Formula & Space group & System & Theory & Remark & Result & experimental value \\
\hline
InGaAl2O6 (indium gallium aluminum oxide) & R3 & Cd_{In}, 1 out of 4 & GGA-PBE & - & net spin magnetization integrated over the cell 1 μ_B; largest on-site spin moment 0.107 μ_B & - \\
monoclinic ZrO2 & P21/c & (001) surface, 5.3 Å film & GGA-PBE & doubtful: a label or description may not fit the structure that was computed & CBM depth below vacuum 3.10 eV & ZrO2 (phase not stated): electron affinity = 2.4 eV \\
Sc$_5$AlN$_6$ & No. 12 & (100) slab, 6.7 Å thin film & GGA-PBE & - & CBM depth below vacuum 2.79 eV & - \\
HfTiMo$_2$Si$_4$ & No. 12 & - & r²SCAN & - & cell length a 12.73 Å; b-axis length 4.076 Å; lattice parameter c 4.761 Å & - \\
Ge$_2$SeTe & No. 26 & - & HSE06@PBE & - & theoretical minimum direct band gap 1.151 eV & - \\
GaBP$_2$ & No. 156 & (11$\bar{2}$0) slab, 3.5 Å thin film & WC & - & E$_{vac}$ − E$_{VBM}$ 5.51 eV & - \\
SrIr$_2$ & No. 227 & Ru atom occupying an Ir lattice site ($\mathrm{Ru_{Ir}}$), dopant: Ru, 25% & LAK & doubtful: the average over energy may be far from the value at the Fermi level itself, and can even change the other way & electronic density of states near the Fermi level (within about 0.4 eV) 0.855 states/eV per atom & - \\
InGa$_4$AlN$_6$ & No. 8 & (010) slab, 4.9 Å thin film & PBE0@PBE & - & theoretical energy band gap 3.13 eV & - \\
TiO2(B) & C2/m & (100) surface, 11.8 Å film & GGA-PBE & - & γ$_{surf}$ 0.69 J/m2 & TiO2 (rutile, P42/mnm): mean surface energy = 2.2 J/m² (surface enthalpy) \\
TiTaSi$_4$ & No. 22 & - & GGA-PBEsol & - & electronic density of states near the Fermi level (within about 0.4 eV) 0.282 states/eV per atom & - \\
sodium bismuth disulfide & No. 166 & (11$\bar{2}$0) slab, 8.0 Å thin film & GGA-PBEsol & - & average nearest-neighbor distance ⟨d$_{NN}$⟩ 2.622 Å; film thickness (nucleus to nucleus) 5.960 Å; shortest nearest-neighbor distance 2.561 Å & - \\
phenacite-type trigermanium tetranitride & - & (0001) slab, 4.6 Å thin film & PBE+D3 & - & CBM depth below vacuum 5.70 eV & - \\
Pb3ZrHfSnO9 & Pm, monoclinic & - & r²SCAN & - & Sn–neighbour distance averaged over the 6 closest atoms 2.066 Å; Hf–neighbour distance averaged over the 6 closest atoms 2.081 Å & - \\
Pb$_3$Sn$_2$S$_5$ & No. 12 & (010) slab, 8.8 Å thin film & GGA-PBEsol & - & CBM depth below vacuum 3.59 eV & - \\
TiPBr & No. 156 & Ge atom occupying a P lattice site ($\mathrm{Ge_{P}}$), 1 of 9 replaced & rVV10 & - & net spin magnetization integrated over the cell 1 μ_B; largest on-site spin moment 0.137 μ_B & - \\
NiCu2 & Fm-3m & - & r²SCAN & - & volume 13.2 Å³ per atom & - \\
Ge$_4$Si & No. 12 & - & GGA-PBEsol & - & volume 22.3 Å³ per atom & - \\
3R-MoSSe & No. 160 & 2D sheet, 2L & HSE & - & theoretical minimum direct band gap 1.706 eV & - \\
3C-SiC & F-43m & - & GGA-PBEsol & - & volume 10.4 Å³ per atom & volume = 10.35 Å³/atom (diffraction) \\
Ga$_4$AlB$_3$N$_8$ & No. 25 & Cd atom occupying a Ga lattice site ($\mathrm{Cd_{Ga}}$) (site 2 of 3), 1 of 8 replaced & GGA-PBE & - & ΔE$_{sub}$ 4.27 eV & - \\
K2S & Fm-3m & neutral K interstitial, 24-atom cell & GGA-PBEsol & - & largest displacement of a host atom 0.177 Å & - \\
LaBC & No. 107 & neutral C vacancy ($\mathrm{V_{C}}$), 24 atoms/cell & r²SCAN+D4 & - & electronic density of states near the Fermi level (within about 0.4 eV) 0.370 states/eV per atom & - \\
WPtNi & Imm2 & (010) surface, 7.5 Å film & PET-OMat-S (machine-learned potential) & - & γ$_{surf}$ 2.85 J/m2 & - \\
Cs$_2$Se$_3$ & No. 36 & (100) slab, 16.2 Å thin film & GGA-PBEsol & - & E$_{vac}$ − E$_{VBM}$ 4.37 eV & - \\